Crystal; Symmetry; System; Theory; Remark; Result; expt.
SnPb3Se3Te; No. 38; -; DFT (r2SCAN); -; "onset of strong absorption (10 per μm) 1.330 eV; reflectance at 589 nm 56.90 %; refractive index at 589 nm 5.818; extinction coefficient at 589 nm 2.741; refractive index at 193 nm 0.903; extinction coefficient at 193 nm 1.319"; -
Y2SiCrO8; No. 82; under 4 GPa; DFT (r2SCAN); -; "onset of strong absorption (10 per μm) 2.088 eV; reflectance at 589 nm 21.36 %; refractive index at 589 nm 2.614; extinction coefficient at 589 nm 0.486; refractive index at 193 nm 2.178; extinction coefficient at 193 nm 0.498"; -
CaGeSe2; Fd-3m; -; DFT (r2SCAN); -; "onset of strong absorption (10 per μm) 2.557 eV; reflectance at 589 nm 34.55 %; refractive index at 589 nm 3.850; extinction coefficient at 589 nm 0.065; refractive index at 193 nm 0.508; extinction coefficient at 193 nm 2.275"; -
Ca2GeS3; No. 15; -; DFT (r2SCAN); -; "onset of strong absorption (10 per μm) 2.721 eV; reflectance at 589 nm 24.47 %; refractive index at 589 nm 2.958; extinction coefficient at 589 nm 0.000; refractive index at 193 nm 1.480; extinction coefficient at 193 nm 1.719"; -
Mg2GeO4; C2/m; on the lattice of Mg2SnO4; DFT (PBEsol); doubtful: a control may not isolate what it is meant to, or may not be quite as described; "onset of strong absorption (10 per μm) 4.146 eV; reflectance at 589 nm 10.38 %; refractive index at 589 nm 1.950; refractive index at 193 nm 2.297; extinction coefficient at 193 nm 0.538"; unstrained Mg2GeO4 (Fd-3m): refractive index = 1.769 (powder, at 589 nm, grain immersion in white light)
YLa3Mg2O8; No. 38; -; DFT (r2SCAN); -; "onset of strong absorption (10 per μm) 5.124 eV; reflectance at 589 nm 13.31 %; refractive index at 589 nm 2.149; extinction coefficient at 589 nm 0.000; refractive index at 193 nm 2.590; extinction coefficient at 193 nm 1.108"; -
Sn2RbCsO3; No. 166; -; DFT (PBEsol); -; "onset of strong absorption (10 per μm) 2.604 eV; reflectance at 589 nm 18.01 %; refractive index at 589 nm 2.426; extinction coefficient at 589 nm 0.312; refractive index at 193 nm 1.646; extinction coefficient at 193 nm 0.666"; -
RhCuCs2F6; No. 225; -; hybrid DFT (HSE06); -; "onset of strong absorption (10 per μm) 2.886 eV; reflectance at 589 nm 8.741 %; refractive index at 589 nm 1.839"; -
ZnPd3O6; No. 65; uniaxial strain ∥ [010]: -1.5%; CAM-B3LYP; -; "onset of strong absorption (10 per μm) 4.557 eV; reflectance at 589 nm 21.52 %; refractive index at 589 nm 2.731; extinction coefficient at 589 nm 0.000; refractive index at 193 nm 2.961; extinction coefficient at 193 nm 2.137"; -
BPH5Br; No. 36; -; HSE12; -; "onset of strong absorption (10 per μm) 6.809 eV; reflectance at 589 nm 6.801 %; refractive index at 589 nm 1.706; extinction coefficient at 589 nm 0.000; refractive index at 193 nm 2.133; extinction coefficient at 193 nm 0.002"; -
ZnSr3O4; No. 38; cell parameters taken from Ba3ZnO4; DFT (r2SCAN); -; "onset of strong absorption (10 per μm) 3.076 eV; reflectance at 589 nm 11.94 %; refractive index at 589 nm 2.052; extinction coefficient at 589 nm 0.071; refractive index at 193 nm 1.677; extinction coefficient at 193 nm 0.988"; -
delafossite AgAlO2; R-3m; +1.5% uniaxial strain along [11-20]; DFT (PBEsol); -; "onset of strong absorption (10 per μm) 2.879 eV; reflectance at 589 nm 21.53 %; refractive index at 589 nm 2.732; extinction coefficient at 589 nm 0.000; refractive index at 193 nm 0.936; extinction coefficient at 193 nm 0.830"; -
Ba4Ga6O12S; I-43m; on the lattice of Sr4Ga6O12S; DD-r²SCANH; -; "onset of strong absorption (10 per μm) 6.483 eV; reflectance at 589 nm 6.497 %; refractive index at 589 nm 1.684; extinction coefficient at 589 nm 0.000; refractive index at 193 nm 2.090; extinction coefficient at 193 nm 0.121"; -
ordered AgIn0.5Ga0.5O2; No. 162; -; M06-HF; -; "onset of strong absorption (10 per μm) 11.71 eV; reflectance at 589 nm 6.647 %; refractive index at 589 nm 1.695; extinction coefficient at 589 nm 0.000; refractive index at 193 nm 1.789; extinction coefficient at 193 nm 0.000"; -
MgB2GeO6; No. 148; under 8 GPa; hybrid DFT (HSE06); -; "onset of strong absorption (10 per μm) 8.259 eV; reflectance at 589 nm 6.732 %; refractive index at 589 nm 1.701; extinction coefficient at 589 nm 0.000; refractive index at 193 nm 1.865; extinction coefficient at 193 nm 0.000"; -
InCuBa2O3S; No. 129; -; MN15; -; "onset of strong absorption (10 per μm) 5.126 eV; reflectance at 589 nm 12.42 %; refractive index at 589 nm 2.088; extinction coefficient at 589 nm 0.000; refractive index at 193 nm 2.294; extinction coefficient at 193 nm 0.620"; -
corundum-type Ga2O3; -; +6.75% [11-20]/[1-100] shear strain; hybrid DFT (HSE06); -; "onset of strong absorption (10 per μm) 5.624 eV; reflectance at 589 nm 9.771 %; refractive index at 589 nm 1.909; extinction coefficient at 589 nm 0.000; refractive index at 193 nm 2.170; extinction coefficient at 193 nm 0.247"; Ga2O3 (R-3c): refractive index = 2.01 (film, 269 nm, at 633 nm, spectroscopic ellipsometry)
NiAs-type BaO; No. 194; ε_biax = -0.8% in the (11-20) plane; DFT-LDA; -; "onset of strong absorption (10 per μm) 3.618 eV; reflectance at 589 nm 16.19 %; refractive index at 589 nm 2.346; extinction coefficient at 589 nm 0.000; refractive index at 193 nm 2.263; extinction coefficient at 193 nm 1.416"; unstrained BaO (rock salt, Fm-3m): refractive index = 1.93
scheelite VLuO4; -; uniaxial strain ∥ [110]: +2%; DFT (PBEsol); -; "onset of strong absorption (10 per μm) 3.041 eV; reflectance at 589 nm 19.58 %; refractive index at 589 nm 2.587; extinction coefficient at 589 nm 0.000; refractive index at 193 nm 2.160; extinction coefficient at 193 nm 1.059"; -
ordered CuBS1.5Se0.5; No. 7; -; DFT (r2SCAN); -; "onset of strong absorption (10 per μm) 3.051 eV; reflectance at 589 nm 26.77 %; refractive index at 589 nm 3.144; extinction coefficient at 589 nm 0.002; refractive index at 193 nm 2.600; extinction coefficient at 193 nm 1.159"; -
Zn3Hg2CdSe6; No. 25; -; evGW0@r²SCAN; -; "onset of strong absorption (10 per μm) 2.622 eV; reflectance at 589 nm 22.56 %; refractive index at 589 nm 2.764; extinction coefficient at 589 nm 0.332; refractive index at 193 nm 2.378; extinction coefficient at 193 nm 2.131"; -
InSc3YN5; No. 44; -; DFT (PBEsol); -; "onset of strong absorption (10 per μm) 1.741 eV; reflectance at 589 nm 35.43 %; refractive index at 589 nm 3.720; extinction coefficient at 589 nm 0.877; refractive index at 193 nm 2.505; extinction coefficient at 193 nm 1.966"; -
Ga4Al4P5As3; Pmm2; at 8 GPa; PBE0; -; "onset of strong absorption (10 per μm) 4.265 eV; reflectance at 589 nm 23.75 %; refractive index at 589 nm 2.901; extinction coefficient at 589 nm 0.000; refractive index at 193 nm 2.723"; -
GeTiO3; Pm-3m; -; AM05; -; "onset of strong absorption (10 per μm) 2.745 eV; reflectance at 589 nm 32.84 %; refractive index at 589 nm 3.684; extinction coefficient at 589 nm 0.035; refractive index at 193 nm 1.443; extinction coefficient at 193 nm 2.371"; -